formula, space group, system, measured, method, remark, result
ZnAgY₄, P4/mmm, -, -, MACE-MPA-0 (machine-learned potential), -, bulk modulus 49 GPa
Zr3Rh2PdAlIn2, Amm2, -2% biaxial strain in the (001) plane, -, PBEsol, doubtful, energy relative to the unstrained cell 9.565 meV/atom
Ga₄TeSeS₂, -, "2D slab, +1.5% uniaxial strain along a shortest lattice vector, other dimensions held", -, PBEsol, -, theoretical band gap 1.5 eV
Sn₂Cu₃Pd₃, Pmmm, on the lattice of Ni3Cu3Sn2, -, rev-vdW-DF2, -, theoretical band gap 0.0 eV
ZnMgO₂, R3m, -, "ZnMgO2 (alloy, P63mc): band gap 4.5 eV (film)", GW (G0W0 from HSE06), -, theoretical smallest direct gap 4.027 eV
indium bismuthide, P4/nmm, +1% uniaxial strain along [110], -, HSE06, "doubtful: the k-mesh, or the interpolation on it, may be too coarse", density of states within about 0.2 eV of the Fermi level 0.112 states/eV per atom
PtFe₄Hf, F-43m, spins up-up-down-down, -, r²SCAN, -, net moment 0.0 μB/atom
Ta₂HfS₂Se₄, P3m1, +4.5% biaxial strain in the (0001) plane, -, LDA, -, density of states within about 0.2 eV of the Fermi level 0.748 states/eV per atom